Simulation summary

| Compound | Symmetry | System | Method | Remark | Result | experiment |
|---|---|---|---|---|---|---|
| HfSnPt2S8 | P1 | neutral Cu interstitial, 24-atom cell | HSE06+D3(BJ) | - | computed widest gap near the Fermi level 1.383 eV; computed gap between filled and empty levels 0.000 eV | - |
| wadsleyite (Mg₂SiO₄) | Imma | - | M08-SO | - | computed widest gap near the Fermi level 9.444 eV; computed gap between filled and empty levels 9.444 eV | Mg2SiO4 (forsterite, Pnma): band gap = 8.7 eV (300 K, normal-incidence specular reflectance) |
| BaCs₂I₄ | C2/m | neutral Cs vacancy (VCs), 28-atom host supercell | LDA | - | computed widest gap near the Fermi level 3.303 eV; computed gap between filled and empty levels 0.000 eV | - |
| ordered GaSe₀.₃₇₅S₀.₆₂₅ | P3m1 | - | DD-r2SCANH | - | computed widest gap near the Fermi level 2.612 eV; computed gap between filled and empty levels 2.612 eV | - |
| CuK₄CsO₂Se | P4/mmm | - | HSE06+SOC | - | computed widest gap near the Fermi level 2.563 eV; computed gap between filled and empty levels 2.563 eV | - |
| Ga₃In₂P₄As | Cm | - | HSE06 | - | computed widest gap near the Fermi level 1.092 eV; computed gap between filled and empty levels 1.092 eV | - |
| PrC3O6H3 | R3m | neutral F interstitial, 26-atom cell | PBEsol | - | computed widest gap near the Fermi level 0.667 eV; computed gap between filled and empty levels 0.000 eV | - |
| Al₄ZnGeN₆ | Cm | - | r2SCAN+rVV10 | - | computed widest gap near the Fermi level 3.397 eV; computed gap between filled and empty levels 3.397 eV | - |
| Sn₃Pb₄Se₂Te₅ | Cm | Sb on the Pb site (SbPb) (site 4 of 4), 1/12 substitution | HSE06 | - | computed widest gap near the Fermi level 0.546 eV; computed gap between filled and empty levels 0.000 eV | - |
| Cd₂RbCsP₂ | P3̄m1 | - | PBEsol+D3 | - | computed widest gap near the Fermi level 0.268 eV; computed gap between filled and empty levels 0.268 eV | - |
| c-In₂O₃ | - | Ti on the In site (TiIn) (site 1 of 2), 1/16 substitution | PBEsol | - | computed widest gap near the Fermi level 1.223 eV; computed gap between filled and empty levels 0.000 eV | undoped In2O3 (cubic, Ia-3): band gap = 2.8 eV |
| PbIn₂Br₆ | R3 | - | HSE06 | - | computed widest gap near the Fermi level 2.785 eV; computed gap between filled and empty levels 2.785 eV | - |
| KBrF₄ | I4/mcm | Na on the K site (NaK), 1/4 substitution | HSE06 | - | computed widest gap near the Fermi level 5.213 eV; computed gap between filled and empty levels 5.213 eV | - |
| ordered In₀.₃₇₅Ga₀.₆₂₅As | Fmm2 | - | HSE06 | - | computed widest gap near the Fermi level 0.844 eV; computed gap between filled and empty levels 0.844 eV | - |
| Pd₆AgYO₈ | Pm3̄ | N on the O site (NO), 1/16 substitution | HSE06 | - | computed widest gap near the Fermi level 0.497 eV; computed gap between filled and empty levels 0.497 eV; largest spin moment on one atom 0.536 μB | - |
| AlCaAsO | P6₃mc | - | TASK | - | computed widest gap near the Fermi level 3.290 eV; computed gap between filled and empty levels 3.290 eV | - |
| Pb4CdSe2Te3 | Cm | S substituting for Se (next to 3 Cd and 3 Pb), 1 in 6 | PBEsol | - | computed widest gap near the Fermi level 0.485 eV; computed gap between filled and empty levels 0.485 eV | - |
| Al₂InAsSb₂ | Imm2 | Ga on the Al site (GaAl), 1/18 substitution | HSE06 | - | computed widest gap near the Fermi level 1.470 eV; computed gap between filled and empty levels 1.470 eV | - |
| Al₃Ga₃InAs₇ | Cm | - | HISS | - | computed widest gap near the Fermi level 1.411 eV; computed gap between filled and empty levels 1.411 eV | - |
| CdMgSTe | Pmm2 | neutral Cd vacancy (VCd), 32-atom host supercell | HSE06 | - | computed widest gap near the Fermi level 1.578 eV; computed gap between filled and empty levels 1.578 eV | - |
| NiNaAsO₄ | R3̄ | Mo on the As site (MoAs), 1/6 substitution | HISS | doubtful | computed widest gap near the Fermi level 2.962 eV | - |
| Al₄GaIn₃N₈ | Cm | neutral N vacancy (VN) (site 8 of 8), 32-atom host supercell | RS-DDH | - | computed widest gap near the Fermi level 2.286 eV; computed gap between filled and empty levels 0.000 eV; net spin moment of the cell 1 μB; largest spin moment on one atom 0.033 μB | - |
| monoclinic InVO4 | C2/m | Nb substituting for In (site 2 of 2), 1 in 4 | GW (G₀W₀@r2SCAN) | - | computed widest gap near the Fermi level 2.840 eV; computed gap between filled and empty levels 1.134 eV | - |
| ordered Cd₀.₅Zn₀.₅Te | R3m | Al on the Cd site (AlCd), 1/7 substitution | HSE06 | - | computed widest gap near the Fermi level 1.624 eV; computed gap between filled and empty levels 0.000 eV | - |
| Sn₃HfS₆Se₂ | P3m1 | neutral native Sn interstitial (Snᵢ), 36-atom host supercell | HSE06+D3(BJ) | - | computed widest gap near the Fermi level 0.603 eV; computed gap between filled and empty levels 0.000 eV | - |
| Sr₂H₃B₅O₁₁ | C2 | neutral B vacancy (VB) (site 3 of 3), 42-atom host supercell | HSEsol | - | computed widest gap near the Fermi level 3.578 eV; computed gap between filled and empty levels 2.621 eV; net spin moment of the cell 1 μB; largest spin moment on one atom 0.687 μB | - |
| Ca2Hf2Ge2O9Cl | P1 | middle pair | rev-vdW-DF2 | - | computed widest gap near the Fermi level 2.438 eV; computed gap between filled and empty levels 2.438 eV | - |
| ilmenite-type TiZnO₃ | - | - | HSE06 | - | computed widest gap near the Fermi level 4.722 eV; computed gap between filled and empty levels 4.722 eV | band gap = 3.1 eV |
| chalcopyrite AlAgTe₂ | - | P on the Al site (PAl), 1/8 substitution | r2SCANh | - | computed widest gap near the Fermi level 1.408 eV; computed gap between filled and empty levels 1.408 eV | undoped AlAgTe2 (I-42d): band gap = 2.3 eV |
| Cu2HgSiS3Te | Cm | - | HSE06 | - | computed widest gap near the Fermi level 1.230 eV; computed gap between filled and empty levels 1.230 eV | - |
| Ta₂ZnO₆ | P4₂/mnm | - | vdW-DF-C09 | - | computed widest gap near the Fermi level 2.836 eV; computed gap between filled and empty levels 2.836 eV | Ta2ZnO6 (Pbcn): band gap = 4.36 eV |
| H2CuSeO5 | P-1 | F substituting for O (site 5 of 5), 1 in 20 | DD-r2SCANH | doubtful | computed widest gap near the Fermi level 3.202 eV | - |